Computed values

crystal & space group & case & experimental value & method & remark & result \\
\hline
KTaO$_{2}$ & P6$_{3}$/mmc & - & - & DFT (PBEsol) & - & calculated density 8.473 g/cm^3; nearest-neighbor distance averaged over all atoms 2.256 Å; lattice parameter a 2.985 Å; c 12.81 Å; mean distance d$_{avg}$ of the 6 nearest atoms from the K site 2.579 Å \\
CTe$_{2}$ & Pa-3 & - & - & r2SCAN+rVV10 & - & calculated density 4.194 g/cm^3; nearest-neighbor distance averaged over all atoms 1.905 Å; lattice parameter a 7.508 Å; mean distance between the Te site and its first-shell neighbors 1.905 Å \\
ZrSiC2 & R3m & - & - & r2SCAN+rVV10 & - & calculated density 4.242 g/cm^3; nearest-neighbor distance averaged over all atoms 1.803 Å; lattice parameter a 3.266 Å; c 18.22 Å; mean distance d$_{avg}$ of the 3 nearest atoms from the Zr site 2.133 Å \\
TaPt$_{2}$Ni & I4/mmm & - & - & r2SCAN meta-GGA & - & calculated density 18.06 g/cm^3; nearest-neighbor distance averaged over all atoms 2.725 Å; lattice parameter a 3.853 Å; c 7.799 Å; shortest interatomic distance involving Pt 2.725 Å \\
1T-ZrSe$_{2}$ & P-3m1 & - & density = 5.47 g/cm³, a = 3.771, c = 6.128 Å (1T trigonal, powder X-ray diffraction refinement) & r2SCAN+D3(BJ) & - & calculated density 5.405 g/cm^3; nearest-neighbor distance averaged over all atoms 2.689 Å; lattice parameter a 3.785 Å; c 6.169 Å; mean distance d$_{avg}$ of the 3 nearest atoms from the Se site 2.689 Å \\
Ti$_{2}$Sb & P6$_{3}$/mmc & - & - & r2SCAN meta-GGA & - & calculated density 6.648 g/cm^3; nearest-neighbor distance averaged over all atoms 2.755 Å; lattice parameter a 4.752 Å; c 5.555 Å; mean distance d$_{avg}$ of the 11 nearest atoms from the Sb site 2.931 Å \\
Zn$_{4}$S$_{2}$SeTe & I-42m & - & - & r2SCAN meta-GGA & - & calculated density 4.928 g/cm^3; nearest-neighbor distance averaged over all atoms 2.410 Å; lattice parameter a 5.647 Å; c 11.25 Å; mean distance d$_{avg}$ of the 4 nearest atoms from the Zn site 2.445 Å \\
TiCo$_{2}$CuAlGa & Pmm2 & Pmm2 ordering, 0% unlike pairs & - & r2SCAN meta-GGA & - & calculated density 7.297 g/cm^3; nearest-neighbor distance averaged over all atoms 2.476 Å; lattice parameter a 2.898 Å; lattice parameter b 4.099 Å; c 12.49 Å \\
CuFe$_{5}$Se$_{8}$ & F-43m & - & - & DFT (PBEsol) & doubtful & calculated density 6.840 g/cm^3; nearest-neighbor distance averaged over all atoms 2.273 Å; lattice parameter a 9.818 Å; mean distance between the Fe site and its first-shell neighbors 2.362 Å \\
Hg$_{3}$SnSeTe$_{3}$ & R3m & - & - & r2SCAN meta-GGA & - & calculated density 8.788 g/cm^3; nearest-neighbor distance averaged over all atoms 2.992 Å; lattice parameter a 4.303 Å; mean distance d$_{avg}$ of the 6 nearest atoms from the Hg site 3.044 Å \\
AuSn$_{2}$Sb$_{3}$ & Cm & Imm2-ordered & - & r2SCAN meta-GGA & - & calculated density 6.532 g/cm^3; nearest-neighbor distance averaged over all atoms 2.733 Å \\
Ba$_{6}$Ni$_{5}$Se$_{15}$ & R32 & - & - & r2SCAN meta-GGA & - & calculated density 5.667 g/cm^3; nearest-neighbor distance averaged over all atoms 2.608 Å; lattice parameter a 12.06 Å; c 16.05 Å; mean distance between the Se site and its first-shell neighbors 2.451 Å \\
Ga$_{3}$Al$_{2}$N$_{3}$P$_{2}$ & Cm & - & - & r2SCAN meta-GGA & - & calculated density 4.297 g/cm^3; nearest-neighbor distance averaged over all atoms 2.019 Å; lattice parameter a 17.78 Å; lattice parameter b 3.425 Å; c 4.829 Å; conventional unit-cell parameter β 105.2 ° \\
TaNb$_{2}$TiCo$_{8}$ & P3m1 & - & - & r2SCAN meta-GGA & doubtful & calculated density 9.569 g/cm^3; nearest-neighbor distance averaged over all atoms 2.487 Å; lattice parameter a 4.779 Å; c 7.773 Å; mean distance d$_{avg}$ of the 16 nearest atoms from the Ti site 2.822 Å \\
PtCo3 & Pm-3m & -1.6% biaxial strain in the (110) plane & - & DFT (PBEsol) & - & calculated density 13.46 g/cm^3; nearest-neighbor distance averaged over all atoms 2.508 Å; smallest first-neighbour distance of platinum 2.508 Å; longest Pt bond length in the first coordination shell 2.578 Å; out-of-plane strain normal to (110) 1.158 % \\
Mn$_{3}$Sn$_{2}$O$_{2}$ & R-3m & - & - & DFT (PBEsol) & - & calculated density 7.140 g/cm^3; nearest-neighbor distance averaged over all atoms 2.112 Å; lattice parameter a 5.198 Å; c 12.95 Å; mean distance d$_{avg}$ of the 3 nearest atoms from the O site 1.912 Å \\
Pd$_{4}$Al & I4/m & - & - & r2SCAN meta-GGA & - & calculated density 10.26 g/cm^3; nearest-neighbor distance averaged over all atoms 2.720 Å; lattice parameter a 6.112 Å; c 3.923 Å; mean distance d$_{avg}$ of the 12 nearest atoms from the Pd site 2.748 Å \\
Mo5W4Al & P4/mmm & - & - & r2SCAN meta-GGA & - & calculated density 13.17 g/cm^3; nearest-neighbor distance averaged over all atoms 2.707 Å; lattice parameter a 3.167 Å; c 15.61 Å; mean distance between the Mo site and its first-shell neighbors 2.888 Å \\
ordered In$_{0.5}$Al$_{0.5}$Bi & Cm & - & - & DFT (PBEsol) & - & calculated density 6.660 g/cm^3; nearest-neighbor distance averaged over all atoms 2.788 Å \\
Sc$_{2}$Re$_{2}$BC$_{2}$ & P1 & - & - & r2SCAN meta-GGA & - & calculated density 9.036 g/cm^3; nearest-neighbor distance averaged over all atoms 2.097 Å; lattice parameter a 5.881 Å; lattice parameter b 6.287 Å; c 6.331 Å; mean distance d$_{avg}$ of the 4 nearest atoms from the Re site 2.066 Å \\
Nb$_{6}$MoPd & Cmmm & - & - & r2SCAN meta-GGA & - & calculated density 9.126 g/cm^3; nearest-neighbor distance averaged over all atoms 2.803 Å \\
zinc-blende HgSe & - & - & density = 8.26 g/cm³ (tiemannite, given as specific gravity of mineral), a = 6.07 Å (zinc blende, 300 K) & r2SCAN meta-GGA & - & calculated density 7.855 g/cm^3; nearest-neighbor distance averaged over all atoms 2.677 Å; lattice parameter a 6.183 Å; shortest interatomic distance involving Hg 2.677 Å \\
Ta4RuAu & P4/mmm & - & - & r2SCAN meta-GGA & - & calculated density 16.34 g/cm^3; nearest-neighbor distance averaged over all atoms 2.823 Å; lattice parameter a 2.951 Å; c 11.93 Å; mean distance between the Ta site and its first-shell neighbors 2.949 Å \\
Mo7Co & Im-3m & - & - & r2SCAN meta-GGA & - & calculated density 9.999 g/cm^3; nearest-neighbor distance averaged over all atoms 2.701 Å; lattice parameter a 6.237 Å; mean distance d$_{avg}$ of the 8 nearest atoms from the Mo site 2.701 Å \\